crystal  space group  theory  volume per atom [Å3/atom]  experimental value
beta-USi2  -  r2SCAN  19  volume = 20.08 Å³/atom (diffraction)
orthorhombic La5Ge3N  Pnma  r2SCAN+rVV10  26  -